Simulation summary

Compound & Symmetry & System & Theory & Remark & Result & experiment \\
\hline
Li2CoRhO4 & C2/m & -0.5% biaxial strain in the (100) plane & DFT-PBE & - & elastic strain energy 0.552 meV atom⁻¹; ⟨σ$_{∥}$⟩ (tension positive) -1.808 GPa & - \\
Ni3Ag3Sn2 & R3m & - & MACE-MPA-0 (machine-learned potential) & - & cell volume per atom 16.1 A^3/atom & - \\
HfZr2SnO8 & I-42m & - & optB88-vdW & doubtful: it includes the strain energy of another functional's geometry & E$_{f}$ -3.25 eV per atom & - \\
RuCo$_{4}$Si$_{10}$ & C2/m & under an applied pressure of 4 GPa & WC & - & cell volume per atom 12.7 A^3/atom & - \\
Al$_{2}$AsSb & R3m & - & DFT-PBEsol & - & directional harmonic mean hole mass ⟨1/m$_{h}$*⟩⁻¹ 0.204 mₑ & - \\
LiMg & P-6m2 & (10-10) biaxial strain, ε = -0.75% & DFT-PBE & - & electronic density of states near the Fermi level (within about 0.2 eV) 0.482 states/eV per atom; Fermi-surface average of v$_{F}$ 8.188 10⁵ m/s; elastic strain energy 0.466 meV atom⁻¹; ⟨σ$_{∥}$⟩ (tension positive) -0.354 GPa & - \\
InGaAl5As7 & Cm & -1% uniaxial strain along [010] & vdW-DF-C09 & - & conduction-band effective mass 0.08 mₑ & - \\
TiMoSi4 & F222 & - & WC & - & computed band gap 0.00 eV & - \\
Pd$_{3}$Nb$_{2}$Se$_{8}$ & Pbam & -3.6% uniaxial strain parallel to [100] & DFT-PBE & doubtful: the k-points may have missed a band edge, or a crossing of bands & computed band gap 0.45 eV & - \\
ZrGe$_{2}$SiO$_{8}$ & Cmmm & - & DFT-r2SCAN & - & cell volume per atom 9.8 A^3/atom & - \\
ZrMo$_{2}$O$_{8}$ & P-3m1 & (0001) biaxial strain, ε = -0.75% & PBE+D3(BJ) & - & cell volume per atom 16.2 A^3/atom & unstrained ZrMo2O8 (C2/c): volume = 13.00 Å³/atom (diffraction) \\
CrCS & Pmn2$_{1}$ & (001) biaxial strain, ε = +0.8% & MACE-MPA-0 (machine-learned potential) & doubtful: it relaxed to a cell whose proportions differ from the given one's by over 8% & cell volume per atom 12.2 A^3/atom & - \\
GaAlP$_{2}$ & R3m & (11-20) biaxial strain, ε = +2% & MACE-MPA-0 (machine-learned potential) & - & cell volume per atom 21.4 A^3/atom & - \\
SiMoN$_{2}$ & R-3m & - & PET-OMAD-S (machine-learned potential) & - & polycrystalline shear modulus in the Voigt-Reuss-Hill approximation 228.0 GPa; Hill-averaged Young's modulus 550.4 GPa; elastic stiffness constant C$_{11}$ 643.2 GPa; elastic stiffness constant C$_{12}$ 178.3 GPa; elastic stiffness constant C$_{13}$ 138.4 GPa; elastic stiffness constant C$_{33}$ 624.9 GPa & - \\
BiVC$_{2}$ & P6$_{3}$mc & - & DFT-PBE & doubtful: the gap is so narrow that the bands may be inverted & directional harmonic mean hole mass ⟨1/m$_{h}$*⟩⁻¹ 0.442 mₑ & - \\
K$_{2}$Na$_{2}$OI$_{2}$ & I4/mmm & (001) biaxial strain, ε = +2.4% & PET-OMAD-S+D3(BJ) (machine-learned potential) & - & cell volume per atom 29.1 A^3/atom & - \\
tetragonal BaTiO$_{3}$ & - & - & rev-vdW-DF2 & - & computed minimum direct energy gap 2.238 eV & smallest direct gap = 3.05 eV (tetragonal, single crystal, 298 K, from k^2 extrapolation, optical absorption edge) \\
Nb4TiN5 & I4/mmm & +1% biaxial strain in the (100) plane, other dimensions held & DFT-PBE & - & elastic strain energy 4.427 meV atom⁻¹; ⟨σ$_{∥}$⟩ (tension positive) 6.385 GPa & - \\
MnTe & P6$_{3}$/mmc & - & DFT-PBEsol & - & lattice constant a 3.989 Å; lattice parameter c 6.239 Å; mass density 7.050 g/cm³; avg. NN distance r$_{NN}$ 2.782 Å; min. Mn–1NN distance 2.782 Å; first-shell Mn bond distance (max.) 3.119 Å & a = 4.143 Å (α, NiAs type, 293 K), density = 6 g/cm³ (hexagonal, 298 K) \\
WMoS$_{4}$ & - & ultrathin sheet, in the unit cell of WMoSe$_{4}$ & DFT-r2SCAN & - & computed minimum direct energy gap 1.403 eV & - \\
orthorhombic perovskite LaScO$_{3}$ & - & +1.5% uniaxial strain parallel to [100] & MACE-MPA-0 (machine-learned potential) & without LO-TO splitting & highest Γ-point phonon frequency 616 cm⁻¹ & - \\
CeCu2Ge2 & I4/mmm & +2.25% biaxial strain in the (001) plane & DFT-PBE & doubtful & electronic density of states near the Fermi level (within about 0.2 eV) 1.332 states/eV per atom; spin polarisation near the Fermi level 70.07 % & - \\
NbSnS$_{4}$ & - & ultrathin sheet & DFT-PBEsol & - & work function 6.08 eV & - \\
TiNbN$_{2}$ & Pmm2 & - & DFT-r2SCAN & - & incompressibility 295 GPa & - \\
HfZrTi$_{2}$O$_{8}$ & P-4m2 & - & HSEsol & - & computed minimum direct energy gap 3.868 eV & - \\
InP & - & ε$_{biax}$ = +1% in the (001) plane, all other strains zero & DFT-PBE & - & avg. NN distance r$_{NN}$ 2.598 Å; min. P–1NN distance 2.598 Å; first-shell P bond distance (max.) 2.598 Å & - \\
rutile SnO2 & P42/mnm & - & DFT (LDA) & - & computed minimum direct energy gap 1.080 eV & band gap = 3.47 eV (298 K) \\
NaLuO$_{2}$ & I4$_{1}$/amd & (001) biaxial strain, ε = +2.25% & PET-OMat-S (machine-learned potential) & - & cell volume per atom 13.2 A^3/atom & - \\
Li$_{2}$AgBi & Cmcm & - & DFT-r2SCAN & doubtful & directional harmonic mean hole mass ⟨1/m$_{h}$*⟩⁻¹ 0.197 mₑ & - \\
Mg$_{4}$ZnS$_{2}$Te$_{3}$ & R3m & - & SCAN & - & computed band gap 1.74 eV & - \\
Ti$_{2}$CN & C2/m & - & GFN1-xTB (tight binding) & - & cell volume per atom 9.5 A^3/atom & - \\
PrFe$_{2}$GaBi & I4mm & - & DFT (LDA) & 4f moments left out & magnetic moment per atom 0.30 Bohr magnetons per atom & - \\